magnesium zinc telluride MgZn$_{3}$Te$_{4}$ [I$\bar{4}$2m] by HSE06@PBE → computed direct band gap 2.326 eV; vs experiment: MgZn3Te4 (alloy, F-43m): band gap 2.4 eV (UV-vis-NIR transmittance)
strontium gadolinium copper oxide SrGdCuO$_{4}$ [I4mm] by HSEsol → magnetic moment per atom 1.00 μB/atom
gallium telluride Ga$_{2}$Te$_{3}$ [R$\bar{3}$m] by PBE+D3(BJ) → heat of formation -0.19 eV atom⁻¹; vs experiment: Ga2Te3 (F-43m): formation enthalpy -193 kJ/mol (298 K, calorimetry)
CsGeI3 [R3m], +0.5% biaxial strain in the (11-20) plane by DFT-PBEsol → min. optical phonon freq. at Γ (imag. as negative) 20.81 cm^-1